Calculated properties

Crystal & Symmetry & System & Functional & Remark & Result & expt. \\
\hline
InGa3PSb3 & Pmm2 & - & HSE06 & - & energy of formation -0.23 eV per atom & - \\
Ta$_{2}$NbRu intermetallic & P4/mmm & - & optPBE-vdW & - & density of states within about 0.4 eV of the Fermi level 0.596 states/eV per atom & - \\
Cd$_{2}$La$_{2}$Sb$_{2}$N & I4/mmm & - & HSE06 & - & lowest optical phonon at the zone centre (negative if imaginary) 42.89 cm⁻¹ & - \\
LaAl$_{2}$Sb (lanthanum aluminum antimonide) & P4/mmm & - & MACE-MPA-0 (machine-learned potential) & - & lowest optical phonon at the zone centre (negative if imaginary) 22.92 cm⁻¹ & - \\
SrMgGa$_{4}$ intermetallic & P6/mmm & - & HSE06 & - & calculated band gap 0.00 eV & - \\
BaAgSi & P63/mmc & - & HSE06 & without LO-TO splitting & top optical phonon 240 cm⁻¹ & - \\
Be$_{2}$SiCN$_{4}$ & I2$_{1}$2$_{1}$2$_{1}$ & - & r2SCAN & - & mean electron mass 0.81 electron masses & - \\
LiCuAl$_{2}$O$_{4}$ (lithium copper aluminum oxide) & R$\bar{3}$m & superlattice period 1 + 1 & PBEsol+DMFT & - & calculated band gap 4.52 eV & - \\
InScO$_{3}$ (indium scandium oxide) & R3c & constrained to the YScO$_{3}$ lattice & HSE06+BSE & - & refractive index at 589 nm with excitons 2.271 & - \\
columbium & - & [001] axis strained by +1.5%, remaining dimensions unchanged & PBEsol & - & density of states within about 0.2 eV of the Fermi level 1.535 states/eV per atom; mean Fermi velocity 5.574 10⁵ m/s; Drude plasma energy (mean over directions) 9.284 eV; Drude plasma energy (in the basal plane) 9.324 eV; Drude plasma energy (along c) 9.203 eV; resistivity times mean free path, ρλ (mean over directions) 3.879 10⁻¹⁶ Ω m² & unstrained Nb (Im-3m): plasma energy = 7.21 eV (from infrared Drude fit, optical), plasma energy = 7.91 eV (from infrared Drude fit, optical), product of resistivity and mean free path = 3.72 10⁻¹⁶ Ω m² (the material constant of Mayadas et al.) \\
TiHfSb (titanium hafnium antimonide) & I4/mmm & constrained to the TiTaSb lattice & PET-MAD-S 1.6 (machine-learned potential) & without LO-TO splitting & top optical phonon 240 cm⁻¹ & - \\
ordered Ta$_{5}$Mo$_{0.5}$W$_{0.5}$ & P$\bar{1}$ & - & r2SCAN-L & - & calculated band gap 0.00 eV & - \\
Pb$_{4}$Zr$_{3}$O$_{10}$ (lead zirconium oxide) & I4/mmm & constrained to the Ba$_{4}$Zr$_{3}$O$_{10}$ lattice & HISS & - & lowest optical phonon at the zone centre (negative if imaginary) -134.9 cm⁻¹ & - \\
Ta$_{4}$Mo intermetallic & R$\bar{3}$m & under uniaxial strain of +0.75% in the [11$\bar{2}$0] direction & rev-vdW-DF2 & - & calculated band gap 0.00 eV & - \\
PtGaGe (platinum gallium germanide) & F$\bar{4}$3m & - & r2SCAN+rVV10 & - & volume 17.5 Å³ per atom & - \\
Mo$_{2}$Ru$_{3}$ intermetallic & I4/mmm & - & PBEsol & - & lowest optical phonon at the zone centre (negative if imaginary) 94.10 cm⁻¹ & - \\